Computed values

According to DFT-HSE06, a 2D slab of CrSBr [Pmmn] (1 monolayer) has a calculated energy gap of 1.92 eV. As measured, CrSBr (Pmmn) has an optical gap of 1.32 eV (film, 7 layers, 4 K, micro-photoluminescence). At the DFT-PBEsol level, the (10-10) surface of MoIr [R-3m] (4.7 Å film) shows a calculated energy gap of 0.00 eV. When bulk MoIr (Pmma) is measured, the band gap is 0 eV (a metal, no gap). According to DFT-PBE, SnS2 [Fd-3m] has a calculated energy gap of 1.20 eV. In the lab, SnS2 (2H) shows a band gap of 2.18 eV. At the HSEsol level, the (001) surface of Mg4Sb2O [I4/mmm] (21.6 Å film) shows a calculated energy gap of 0.26 eV. According to PBE+D3(BJ), BeGeAs$_{2}$ [R3m] has a calculated energy gap of 0.00 eV. At the RPBE level, GeSi$_{5}$ [Pm] shows a calculated energy gap of 0.53 eV. At the DFT-PBEsol level, K$_{2}$HfF$_{6}$ [C2/c] shows a calculated energy gap of 6.40 eV. According to DFT-PBEsol, Mg$_{2}$Pt$_{3}$O$_{8}$ [R-3m] has a calculated energy gap of 1.70 eV. At the HSE06+D3(BJ) level, CdScInO$_{4}$(11-20) surface [R3m] (slab thickness = 7.0 Å) shows a calculated energy gap of 2.86 eV. At the PBE+D3 level, the (110) surface of double perovskite Cs2AgInF6 [Fm-3m] (12.7 Å film) shows a calculated energy gap of 2.26 eV. At the DFT (LDA) level, WSSe [Cm] shows a calculated energy gap of 0.84 eV. As measured, WSSe (P3m1) has an optical gap of 1.89 eV (film, 1 layer, 4 K, reflectance contrast and photoluminescence). At the HSE06@PBE level, WTeS [C2/m] shows a calculated energy gap of 1.10 eV. According to HSE06@PBE, the (110) face of orthorhombic tridymite (SiO$_{2}$) [C222$_{1}$] (slab thickness = 8.7 Å) has a calculated energy gap of 7.04 eV. Experiment gives bulk SiO2 (quartz, P3121) a band gap of 9.0 eV (approximate). At the DFT-PBEsol level, a film, in (110) orientation, of CoAgAl$_{2}$ (~8 Å thick, indexed on the ordered crystal's axes, outermost Al replaced by In) shows a calculated energy gap of 0.00 eV. According to HSE06@PBE, a sheet of tetragonal BiOCl [P4/nmm] (2 layers) has a calculated energy gap of 3.66 eV. In experiments on bulk BiOCl (layered tetragonal, P4/nmm), the band gap is 3.3 eV (powder, diffuse reflectance). At the DFT (LDA) level, LaTiGe$_{2}$(001) surface [Cmcm] (slab thickness = 10.4 Å) shows a calculated energy gap of 0.00 eV.